Task: estimate the SevenNet-0+D3(BJ) (machine-learned potential) result for PbAl₂TiO₆ (P4/mmm, no. 123).
Answer: volume 10.2 Å³ per atom

Task: estimate the PBEsol result for ScVSiGe (Pmc2₁, no. 26) (-0.8% biaxial strain in the (100) plane).
Answer: density of states within about 0.2 eV of the Fermi level 0.388 states/eV per atom, energy relative to the unstrained cell 1.342 meV/atom and mean in-plane stress, positive in tension -1.720 GPa

Q: What does PBEsol give for MnAl₂B₆ (C2/m, no. 12)?
A: The mean distance from the Mn site to its 12 nearest neighbours is 2.335 Å.

Task: estimate the mBJ result for Y₂Hf₂O₅Se₂ (I4/mmm, no. 139) (at 4 GPa).
Answer: hole mass (harmonic mean over directions) 0.649 m_e

Task: estimate the PBE result for HfSnS₄ (C2/m, no. 12) (remark: doubtful).
Answer: density of states within about 0.2 eV of the Fermi level 0.072 states/eV per atom

Experimentally, Ni (Fm-3m) has a shear modulus of 78 GPa (approximate value), a Young's modulus of 200 GPa (fcc), a C11 of 250 GPa (298 K), a C12 of 154.9 GPa (fcc, 298 K), a C44 of 124.2 GPa (single crystal, 300 K) and a Poisson's ratio of 0.31 (293 K).
Q: What does PET-OMat-S (machine-learned potential) give for Ni (Fm-3m)?
A: The shear modulus (Hill average) is 93.13 GPa, the Young's modulus (Hill average) is 242.9 GPa, the elastic constant C11 is 283.6 GPa, the elastic constant C12 is 168.3 GPa, the elastic constant C44 is 128.4 GPa and the Poisson's ratio (Hill average) is 0.304.

Q: What does PET-OMat-S+D3(BJ) (machine-learned potential) give for HZO (HfZrO₄) (P2₁/m, no. 11)?
A: The volume is 11.2 Å³ per atom.

Task: estimate the MS2 result for γ-titanium monohydride (P4₂/mmc, no. 131).
Answer: density of states within about 0.2 eV of the Fermi level 0.481 states/eV per atom and mean Fermi velocity 2.818 10⁵ m/s

Q: What does rev-vdW-DF2 give for Ge₂Ga₂Te₅ (P3̄m1, no. 164) (+3% biaxial strain in the (0001) plane)?
A: The mean in-plane stress, positive in tension is 1.747 GPa.

Task: estimate the MACE-MPA-0 (machine-learned potential) result for KLaTi2O6 (Pmm2).
Answer: volume 12.3 Å³ per atom

Task: estimate the PET-OMAD-S (machine-learned potential) result for YSc₃InN₅ (Cm, no. 8) (remark: without LO-TO splitting).
Answer: highest zone-center phonon 614 cm⁻¹

Task: estimate the PW91 result for gallium arsenide (GaAs) (-1.6% biaxial strain in the (001) plane).
Answer: energy relative to the unstrained cell 4.103 meV/atom and mean in-plane stress, positive in tension -1.724 GPa

Task: estimate the MS2 result for RbSn₂Sb₃O₁₂ (R3̄, no. 148).
Answer: electron effective mass 0.38 electron masses

Task: estimate the PBEsol result for Ba₃Ti₂SnO₉ (Pmm2, no. 25).
Answer: electron effective mass 1.46 electron masses

Task: estimate the PBE0 result for Sc₂CH₂ (I4̄m2, no. 119).
Answer: calculated smallest direct gap 3.086 eV

Task: estimate the PBE result for Mn₃Fe₂O₅ (R3̄m, no. 166).
Answer: volume 10.5 Å³ per atom

When AlAs (cubic, F-43m) is measured, the density is 3.731 g/cm³ (single crystal).
Task: estimate the PBE result for NiAs-type AlAs (P63/mmc).
Answer: density 4.547 g/cm³, mean distance to the nearest neighbour 2.651 Å, lattice constant a 3.791 Å, lattice constant c 5.981 Å and shortest distance from Al to another atom 2.651 Å

Q: What does r2SCAN give for In₃GaAl₂P₆ (P3m1, no. 156)?
A: The hole mass (harmonic mean over directions) is 0.299 m_e.

Q: What does PET-OMAD-S (machine-learned potential) give for Sc₂Ga₂AlN₅ (I4̄m2, no. 119)?
A: The lowest optical phonon at the zone centre (negative if imaginary) is 98.62 cm⁻¹.

Task: estimate the SevenNet-0 (machine-learned potential) result for Na₄PtO₄ (I4/m, no. 87).
Answer: formation energy -1.19 eV per atom

Q: What does PBE+D3(BJ) give for LiInPI (R3m) (on the lattice of LiInPBr)?
A: The mean distance to the nearest neighbour is 2.665 Å and the mean distance from the I site to its 3 nearest neighbours is 2.832 Å.

Q: What does PBEsol give for Cd₂HgTe₃ (I4̄m2, no. 119)?
A: The volume is 34.4 Å³ per atom.

Q: What does PBEsol give for VNbO4 (Cmmm) (-1.2% uniaxial strain along [100])?
A: The longest distance from Nb to its first shell of neighbours is 2.007 Å and the mean transverse strain is 0.252 %.

Q: What does PET-OMat-S+D3(BJ) (machine-learned potential) give for In₄Te₂SeS (P3m1, no. 156)?
A: The bulk modulus is 27 GPa.

Task: estimate the rVV10 result for WSn3Te8 (P-6m2) (on the lattice of WMo3Te8).
Answer: density of states within about 0.4 eV of the Fermi level 0.605 states/eV per atom

Q: What does PBE give for Pt₂Ge (P6₃/mmc, no. 194) (on the lattice of Co2Ge)?
A: The density of states within about 0.2 eV of the Fermi level is 0.405 states/eV per atom.

Task: estimate the MACE-MPA-0 (machine-learned potential) result for TiSiC2 (P-4m2) (remark: without LO-TO splitting).
Answer: highest zone-center phonon 520 cm⁻¹

Task: estimate the GFN1-xTB (tight binding) result for zinc-blende copper(I) chloride (F4̄3m, no. 216) (-0.75% biaxial strain in the (110) plane).
Answer: energy relative to the unstrained cell 0.510 meV/atom and mean in-plane stress, positive in tension -0.523 GPa

Task: estimate the LDA result for HfNb₅CN₅ (P3m1, no. 156) (at 8 GPa).
Answer: density of states within about 0.4 eV of the Fermi level 0.402 states/eV per atom

Task: estimate the r2SCAN result for Ta₂Nb₄C₃ (C2/m, no. 12) (C2/m order with 39% unlike pairs).
Answer: density of states within about 0.2 eV of the Fermi level 0.274 states/eV per atom

Task: estimate the PBE+U result for Gd2Re3Ge2Si2 (P21/c).
Answer: volume 17.2 Å³ per atom

Task: estimate the LAK result for TiNb₄VN₆ (Pmm2, no. 25) (at 4 GPa).
Answer: density of states within about 0.4 eV of the Fermi level 0.491 states/eV per atom